{"compound": "HgZnS2", "space_group": "P3m1", "method": "GGA-PBEsol", "atomic volume [Å³/atom]": 22.2}
{"compound": "MnGaGe", "space_group": "P4/nmm", "lab value": "saturation moment per atom 0.5533 μB (4.2 K, saturation magnetization)", "method": "r²SCAN", "net magnetization [μB per atom]": 1.03}
{"compound": "Mo6RhNi", "space_group": "Pm-3", "method": "r²SCAN", "average DOS within approximately ±0.2 eV of the Fermi level [states/eV per atom]": 1.190}
{"compound": "spinel MgV2O4", "space_group": "Fd-3m", "system": "-0.8% uniaxial strain along [001]", "method": "r²SCAN+rVV10", "remark": "not the ground state", "calculated bandgap [eV]": 0.00}
{"compound": "Cd2GaAl2", "space_group": "P2/m", "method": "GGA-PBEsol", "remark": "without LO-TO splitting", "top zone-centre optical mode [1/cm]": 240}
{"compound": "ordered Mg0.25Zn0.75Se0.5Te0.5", "space_group": "P3m1", "method": "vdW-DF-cx", "calculated E_g^dir [eV]": 0.792}
{"compound": "Mo3Al2Si4", "space_group": "C2", "method": "vdW-DF3-opt1", "average DOS within approximately ±0.2 eV of the Fermi level [states/eV per atom]": 0.497}
{"compound": "ordered Mg0.5Cd0.5", "space_group": "P4/mmm", "lab value": "Mg0.5Cd0.5 (Pmma): volume 21.31 Å³/atom (diffraction)", "method": "TM", "atomic volume [Å³/atom]": 20.4}
{"compound": "Ra3Sr3Se2O4", "space_group": "P-1", "method": "GGA-PBEsol", "remark": "doubtful", "directional harmonic mean hole mass ⟨1/m_h*⟩⁻¹ [m₀]": 0.831}
{"compound": "Ti6PtAl", "space_group": "Pm-3", "method": "GGA-PBEsol", "VRH Poisson's ratio": 0.345, "aggregate compressional wave velocity V_P [km/s]": 5.535, "S-wave velocity of the polycrystalline material [km/s]": 2.690, "Θ_D (elastic) [K]": 359.0}
{"compound": "AgGaPH", "space_group": "P3m1", "method": "HSE", "atomic volume [Å³/atom]": 16.5}
{"compound": "ScHfSnN", "space_group": "P-6m2", "method": "HSE", "calculated bandgap [eV]": 0.00}
{"compound": "Mo3Si4", "space_group": "I4/mmm", "method": "r²SCAN+rVV10+SOC", "atomic volume [Å³/atom]": 13.6}
{"compound": "Li2CuAsS4", "space_group": "I-42m", "method": "HSE", "calculated E_g^dir [eV]": 2.397}
{"compound": "FeCo3Pd2", "space_group": "P2/m", "system": "constrained to the FeCo3Ni2 lattice", "method": "r²SCAN", "remark": "without LO-TO splitting", "top zone-centre optical mode [1/cm]": 361}
{"compound": "β-Sn", "space_group": "I41/amd", "system": "-1.2% biaxial strain in the (100) plane", "lab value": "unstrained Sn (I41/amd): electron–phonon coupling constant 0.72 (tunnelling)", "method": "r²SCAN", "electron-phonon coupling constant λ": 0.726, "electronic mean free path ℓ at room temperature [nm]": 9.358}
{"compound": "Hf3MnP4", "space_group": "P3m1", "method": "HSE", "atomic volume [Å³/atom]": 16.3}
{"compound": "Ag2SnH6", "space_group": "Fm-3m", "method": "GGA-PBEsol", "average DOS within approximately ±0.2 eV of the Fermi level [states/eV per atom]": 0.190}
{"compound": "Ti2ZnPb", "space_group": "P4/mmm", "method": "r²SCAN+rVV10", "average DOS within approximately ±0.2 eV of the Fermi level [states/eV per atom]": 0.687, "Fermi velocity averaged over the Fermi surface [10⁵ m/s]": 3.963}
{"compound": "La2Ag4ZnIn3", "space_group": "Amm2", "method": "r²SCAN", "bulk modulus K [GPa]": 72}
{"compound": "KCoTe2", "space_group": "R3m", "method": "GGA-PBEsol", "minimum optical phonon frequency ω_min at the Γ point (imaginary modes negative) [1/cm]": 86.24}
{"compound": "manganese(II) oxide", "space_group": "Cmc2_1", "system": "biaxially strained by -2% in the (001) plane", "lab value": "unstrained MnO (Fm-3m): ordered moment 5 μB (for Mn, neutron diffraction)", "method": "TASK", "maximum spin magnetic moment on a single atom [Bohr magnetons]": 4.474}
{"compound": "Y2LiSi2", "space_group": "P4/mbm", "system": "on the lattice of Y2IrSi2", "method": "r²SCAN", "nearest-neighbor distance averaged over all atoms [angstrom]": 2.596, "average Li-site bond length (4 nearest neighbors) [angstrom]": 2.564}
{"compound": "Mg3Zn4Se7", "space_group": "R3", "method": "GGA-PBEsol", "Θ_D (elastic) [K]": 254.4}